1. La1 Si2 Ti1 (Pmn21): PET-MAD-S 1.6 (machine-learned potential) (remark: without LO-TO splitting) ω_max(Γ) 341 cm⁻¹
2. ZrTi3O8 (Cmmm): HSEsol calculated largest E_g near the Fermi energy 3.419 eV, calculated HOMO-LUMO gap 3.419 eV
3. Fe3Ni2, (110) film, about 8 Å thick ({321} on the underlying cubic axes), with Mn for the outermost Fe: DFT (PBE) electronic density of states near the Fermi level (within about 0.2 eV) 1.060 states/eV per atom, DOS spin polarization near E_F -55.34 %, max. atomic spin moment m_s 3.532 μB
4. A15 trimolybdenum silicide, neutral Si vacancy, 32-site supercell: DFT-LDA electronic density of states near the Fermi level (within about 0.4 eV) 0.471 states/eV per atom
5. Ca1 F2 Na2 O1 (P4/mmm), Ca-site Ag, +1% biaxial strain in the (001) plane (indexed on the ordered cell), 1 in 4: DFT (PBEsol) length of lattice vector a 4.693 Å, lattice parameter c 4.454 Å, average distance from the dopant site to its 6 nearest neighbors 2.335 Å, ΔV_atom/V_atom -1.870 %
6. Cu1 Sb1 Sr1 (P63/mmc), neutral Sb vacancy, 24-atom simulation cell, with respect to the elemental phases: DFT (PBEsol) formation energy E_f 3.56 eV
7. tetragonal gadolinium dicarbide(110) slab, 7.8 Å thick film: PET-OMat-S (machine-learned potential) (remark: not the ground state) surface energy per unit area 0.54 J/m2
8. Co2 Cu1 Ni2(10-11) slab (R-3m), 6.4 Å thick film: DFT (PBEsol) vacuum work function 4.71 eV
9. Ag1 In1 Te2 (P-421m): DFT (PBE) ΔH_f -0.14 eV/atom; vs experimental value: Ag1 In1 Te2 (I-42d): formation enthalpy -115.1 kJ/mol (powder, 298 K, solid-state EMF at 420-489 K)
10. Ru3Pt (Pm-3m), (111) surface, 6.6 Å film: DFT (PBEsol) electronic density of states near the Fermi level (within about 0.2 eV) 1.178 states/eV per atom
11. Ga2 Se1 Te1 (R3m), 2D sheet, 2-layer-thick film: r²SCAN+D3(BJ) (remark: doubtful) valence band maximum below the vacuum level 5.04 eV
12. Ba1 C1 Cl1 N1 S1 (P21/m): MACE-MPA-0+D3(BJ) (machine-learned potential) volume 23.6 Å³ per atom; vs experimental value: volume 23.32 Å³/atom (diffraction)
13. distrontium cuprate (Immm): SevenNet-0 (machine-learned potential) ΔH_f -2.11 eV/atom
14. N2 Ti1 Zr1 (C2/m), Zr-site Nb, 12.5% Nb doping: DFT (PBE) length of lattice vector a 10.38 Å, lattice parameter b 3.128 Å, lattice parameter c 5.435 Å, average distance from the dopant site to its 6 nearest neighbors 2.231 Å, ΔV_atom/V_atom -0.864 %
15. ThCr2Si2-type BaRh2As2 (I4/mmm): r2SCAN meta-GGA electronic density of states near the Fermi level (within about 0.2 eV) 0.671 states/eV per atom
16. M'-type yttrium tantalate(010) slab, 5.4 Å thick film: DFT (PBEsol) conduction band minimum below the vacuum level 3.01 eV
17. Mo3 Se3 Te5 W1 (Pm): DFT (PBE) electronic density of states near the Fermi level (within about 0.4 eV) 0.324 states/eV per atom
18. GaAlP2 (Pmn21), (100) surface, 5.8 Å film: DFT (PBE) valence band maximum below the vacuum level 5.62 eV
19. magnesium cobalt sulfide (Fd-3m), S-site I, 1 out of 16: HSE06 hybrid DFT (remark: doubtful: the step to a band edge, which was taken from another method's bands, may not hold here) calculated HOMO-LUMO gap 0.000 eV
20. K1 O24 P6 Rb1 Sn8 (R3): DFT (PBEsol) volume 15.7 Å³ per atom
21. Mo4S3Se2Te3 (Cm), I substituting for Te (site 3 of 3), 1 in 6: PBE+D3(BJ) length of lattice vector a 26.55 Å, lattice parameter b 3.303 Å, lattice parameter c 5.665 Å, average distance from the dopant site to its 3 nearest neighbors 2.770 Å, ΔV_atom/V_atom -0.297 %
22. hafnium ditelluride (P-3m1), 2D sheet, 1-layer: DFT-LDA vacuum work function 4.90 eV
23. YLu3Ni4Sb4 (P-43m): PET-OMat-S (machine-learned potential) ΔH_f -0.89 eV/atom
24. Bi1 S1 Sb1 Te2 (R3m): PET-OMat-S+D3(BJ) (machine-learned potential) volume 30.0 Å³ per atom